First-principles data

Calculations on HORb in Cmc2_1 with GW (G0W0 from HSE06) yield a calculated Eg of 6.75 eV.
With HSE06, we obtain for CdMgTe4Zn2 in I-4 a calculated Eg of 2.25 eV.
Measurements on Ca3WO6 (P21/c) find a band gap of 3.6 eV (powder, diffuse reflectance). Calculations on Ca3WO6 (tricalcium tungstate) in C2/m with QSGW yield a calculated Eg of 6.04 eV.
Experimentally, unstrained BeTe (F-43m) has a band gap of 2.8 eV. Calculations on zinc-blende beryllium telluride (+1% biaxial strain in the (111) plane) with PBEsol yield a calculated Eg of 1.80 eV.
With HSE06, we obtain for Au3CoNi2O6 in C2/m (remark: not the ground state) a calculated Eg of 0.00 eV.
With HSE06, we obtain for BeGeNa2SSe3 in P1 (-0.75% biaxial strain in the (001) plane) a calculated Eg of 3.22 eV.
With HSE06, we obtain for As2Au2BaLa in P-3m1 a calculated Eg of 0.00 eV.
With HSE06, we obtain for AsGeSbZn in Cc a calculated Eg of 0.65 eV.
Calculations on Ir2O8PdPt in Immm with LDA yield a calculated Eg of 0.00 eV.
With HSE12s, we obtain for HfInNb3Pd in P1 a calculated Eg of 0.00 eV.
With HSE06, we obtain for NaRbS in P42/mmc a calculated Eg of 2.49 eV.
Calculations on CsI4In2Tl in P2/m (-0.5% uniaxial strain along [010]) with mTASK yield a calculated Eg of 3.78 eV.
With PBEsol+SOC, we obtain for Co2CuY2 in Immm a calculated Eg of 0.00 eV.
With HSE06, we obtain for Nb3Ru4Mo in P4/mmm a calculated Eg of 0.00 eV.
Calculations on H2InN in P3m1 with HSE06+D3(BJ) yield a calculated Eg of 3.11 eV.
Calculations on BBe2F2FrO3 in R32 (+2% biaxial strain in the (0001) plane, other dimensions held) with DD-r2SCANH yield a calculated Eg of 9.89 eV.